{"compound": "3R-molybdenum disulfide", "system": "[0001] axis strained by +3%, remaining dimensions unchanged", "method": "HSE06+D3(BJ)", "computed band gap [eV]": 1.6}
{"compound": "γ-magnesium orthogermanate", "system": "(001) biaxial strain, ε = +2%", "method": "DFT-PBEsol", "remark": "without LO-TO splitting", "highest zone-center phonon [cm⁻¹]": 724, "experimental value": "unstrained Mg2GeO4 (Fd-3m): highest zone-centre phonon 777 cm⁻¹ (powder, Raman)"}
{"compound": "HfSn3SSe7", "space_group": "P3m1", "system": "-1.2% biaxial strain in the (0001) plane", "method": "HSE06+D3(BJ)", "computed band gap [eV]": 0.9}
{"compound": "Ba₂Ca₆Zn₃Ag", "space_group": "I4mm", "method": "PET-OMAD-S (machine-learned potential)", "bulk modulus [GPa]": 22}
{"compound": "TaGe2", "space_group": "I4/mmm", "method": "PET-OMat-S (machine-learned potential)", "volume [Å³ per atom]": 17, "experimental value": "TaGe2 (P6222): volume 15.79 Å³/atom (diffraction)"}
{"compound": "Li₄HgSb₂", "space_group": "R-3m", "method": "DFT-r2SCAN", "volume [Å³ per atom]": 26}
{"compound": "RbCs₄AuP₂", "space_group": "R-3m", "method": "MS2", "computed smallest direct gap [eV]": 1.479}
{"compound": "CaLaPd₂As₂", "space_group": "P-3m1", "method": "PET-OMat-S (machine-learned potential)", "volume [Å³ per atom]": 22}
{"compound": "Ba3CaSe4", "space_group": "Cmmm", "method": "mBEEF", "computed band gap [eV]": 2.7}
{"compound": "Zn2Cd2SSeTe2", "space_group": "Fmm2", "method": "DFT-HSE06", "computed band gap [eV]": 1.4}
{"compound": "Cu₃AsTe₄", "space_group": "I-42m", "method": "DFT-HSE06", "density of states within about 0.2 eV of the Fermi level [states/eV per atom]": 0.071}
{"compound": "PbZnO2", "space_group": "Pnma", "system": "at 8 GPa", "method": "DFT-PBEsol", "remark": "without LO-TO splitting", "highest zone-center phonon [cm⁻¹]": 523}
{"compound": "Ga₃PNSb", "space_group": "Cm", "method": "SevenNet-0 (machine-learned potential)", "elastic Debye temperature [K]": 179.9}
{"compound": "ordered Hf₀.₇₅Zr₀.₂₅O₂", "space_group": "P2/m", "method": "DFT (LDA)", "hole mass (harmonic mean over directions) [m_e]": 1.892}
{"compound": "ordered Mg₀.₂₅Cd₀.₂₅Zn₀.₅Te", "space_group": "P3m1", "method": "r2SCAN+D3(BJ)", "formation energy [eV per atom]": -0.6}
{"compound": "Ga2Si2O7", "space_group": "C2/m", "system": "on the lattice of Al2Si2O7", "method": "DFT-r2SCAN", "lowest optical phonon at the zone centre (negative if imaginary) [cm⁻¹]": -69.33, "mean electronic relative permittivity": 3.174, "long-wavelength refractive index (mean over directions)": 1.782}
{"compound": "MgLaSn₂", "space_group": "P4/mmm", "method": "SCAN", "remark": "doubtful", "mean Fermi velocity [10⁵ m/s]": 6.745}
{"compound": "LuWO4", "space_group": "P2/c", "system": "+1.6% biaxial strain in the (010) plane", "method": "DFT-PBEsol", "remark": "without LO-TO splitting", "highest zone-center phonon [cm⁻¹]": 806}
{"compound": "Ga4PN2Sb", "space_group": "Pm", "method": "DFT-PBEsol", "remark": "doubtful: it relaxed to a cell whose proportions differ from the given one's by over 8%", "lowest optical phonon at the zone centre (negative if imaginary) [cm⁻¹]": 63.43}
{"compound": "Y₂IrNi₃", "space_group": "R-3m", "method": "DFT-PBEsol", "remark": "without LO-TO splitting", "highest zone-center phonon [cm⁻¹]": 267}
{"compound": "HfCoZn", "space_group": "Cmcm", "system": "ε_[100] = -0.75%, uniaxial", "method": "HSE12s+SOC", "density of states within about 0.2 eV of the Fermi level [states/eV per atom]": 0.485}
{"compound": "CuIn₂", "space_group": "P4/mmm", "method": "DFT-PBEsol", "volume [Å³ per atom]": 21}
{"compound": "K₂SCl₄IBr", "space_group": "I4", "method": "DFT-r2SCAN", "remark": "without LO-TO splitting", "highest zone-center phonon [cm⁻¹]": 332}
{"compound": "Ru2ZnP", "space_group": "P4/mmm", "method": "DFT-PBEsol", "bulk modulus [GPa]": 235}
{"compound": "3R-WSe2", "space_group": "R3m", "method": "LDA (VWN)", "computed smallest direct gap [eV]": 1.579, "experimental value": "WSe2 (2H, P63/mmc): smallest direct gap 1.73 eV"}
{"compound": "ordered Ta₀.₅Nb₀.₅Pt", "space_group": "C2/m", "method": "DFT-PBEsol", "density of states within about 0.4 eV of the Fermi level [states/eV per atom]": 0.772, "shear modulus (Hill average) [GPa]": 121.4, "Young's modulus (Hill average) [GPa]": 315.4, "highest zone-centre vibration of the computed cell [cm⁻¹]": 232.2, "energy of mixing from NbPt and TaPt in the Pmma structure [meV/atom]": -4.006, "Poisson's ratio (Hill average)": 0.299}
{"compound": "ZrMnCoGe", "space_group": "F-43m", "method": "PET-OMat-S (machine-learned potential)", "formation energy [eV per atom]": -0.3}
{"compound": "AuNa3", "space_group": "I4/mmm", "method": "DFT (LDA)", "density of states within about 0.4 eV of the Fermi level [states/eV per atom]": 0.287}
{"compound": "RuCd₂", "space_group": "I4/mcm", "method": "optB86b-vdW", "density of states within about 0.4 eV of the Fermi level [states/eV per atom]": 0.663}
{"compound": "trititanium aluminide", "space_group": "Pmmn", "method": "HISS", "density of states within about 0.2 eV of the Fermi level [states/eV per atom]": 0.482}
{"compound": "NiAgCu₃", "space_group": "Imm2", "system": "(001) biaxial strain, ε = -1.5%", "method": "DFT-r2SCAN", "volume [Å³ per atom]": 12}
{"compound": "copper metavanadate", "space_group": "P-1", "system": "ε_[001] = -0.5%, uniaxial", "method": "WC", "magnetic moment [μB per atom]": 0.1}